DFT results

Crystal & Space group & Theory & Remark & Highest optical phonon frequency at Γ [cm⁻¹] & experiment \\
\hline
BaVOF₄ & Fdd2, orthorhombic & r2SCAN+U & without LO-TO splitting & 1011 & - \\
Ta₃Se₄ & P6₃/m, hexagonal & r²SCAN & without LO-TO splitting & 262 & - \\
Sr₂Ni(SeO₃)₃ & P1̄, triclinic & r2SCAN+U & without LO-TO splitting & 845 & - \\
chalcopyrite MgSiP₂ & I4̄2d, tetragonal & r²SCAN & without LO-TO splitting & 481 & - \\
SrO2 & P42/mnm & r²SCAN & has imaginary modes; without LO-TO splitting & 993 & SrO2 (I4/mmm): highest zone-centre phonon = 865 cm⁻¹ (powder, Raman) \\
PtGeSe & Pca2₁, orthorhombic & r²SCAN & without LO-TO splitting & 260 & - \\
SrInF₅ & C2/c, monoclinic & r²SCAN & without LO-TO splitting & 485 & - \\
delafossite NdCuO₂ & - & r²SCAN & without LO-TO splitting & 667 & - \\
ordered Sr₀.₅Ca₀.₅SiP₂ & I4̄, tetragonal & r²SCAN & without LO-TO splitting & 499 & - \\
CsMoO₃(IO₃) & Pna2₁, orthorhombic & r²SCAN & without LO-TO splitting & 969 & - \\
Sr₃Ga₂S₆ & C2/c, monoclinic & r²SCAN & without LO-TO splitting & 387 & - \\
YCrW₂O₈ & P2/c, monoclinic & r2SCAN+U & without LO-TO splitting & 789 & - \\
Zn2AlO2N & Cmc21 & r²SCAN & without LO-TO splitting & 782 & - \\
HoAgTe₂ & P4̄2₁m, tetragonal & r2SCAN+rVV10 & without LO-TO splitting & 154 & - \\
RbTl₂Zn₂F₇ & I4/mmm, tetragonal & r²SCAN & without LO-TO splitting & 389 & - \\
KAg₂PS₄ & I4̄2m, tetragonal & r²SCAN & without LO-TO splitting & 522 & - \\
AgIrF₅ & C2/c, monoclinic & r²SCAN & without LO-TO splitting & 598 & - \\
Ba3Sr3NbO8 & R-3m & r²SCAN & without LO-TO splitting & 607 & - \\
ordered CuGe₀.₇₅Si₀.₂₅O₃ & Pmm2, orthorhombic & r2SCAN+rVV10 & without LO-TO splitting & 1023 & - \\
Hf2O(AsO4)2 & C2/m & r²SCAN & without LO-TO splitting & 988 & - \\
RuAl2 & Fddd & r²SCAN & without LO-TO splitting & 476 & - \\
CrO(SeO₄) & P1̄, triclinic & r²SCAN & without LO-TO splitting & 913 & - \\
ordered K₀.₂₅Li₀.₇₅BO₂ & R3̄, rhombohedral & r²SCAN & without LO-TO splitting & 1451 & - \\
ZrTi₂O₆ & P1, triclinic & r²SCAN & without LO-TO splitting & 805 & - \\
BaAgScTe₃ & Cmcm, orthorhombic & r2SCAN+rVV10 & without LO-TO splitting & 205 & - \\
KNiAl₂(PO₄)₃·2H₂O & C2/c, monoclinic & r2SCAN+U & without LO-TO splitting & 3556 & - \\
AgCu₂MnSe₄ & I4̄2m, tetragonal & r²SCAN & without LO-TO splitting & 264 & - \\
Mg2ZnMoN4 & I-42m & r²SCAN & without LO-TO splitting & 866 & - \\
ScP₂S₆ & R3, rhombohedral & r2SCAN+rVV10 & without LO-TO splitting & 572 & - \\
KMgCl₃ & P4/mbm, tetragonal & r²SCAN & without LO-TO splitting & 285 & - \\
C₁₀H₁₂Br₂CuN₄O₂ & P1̄, triclinic & r2SCAN+rVV10 & without LO-TO splitting & 3217 & - \\
AgMgNiF₆ & C2/c, monoclinic & r2SCAN+U & without LO-TO splitting & 520 & - \\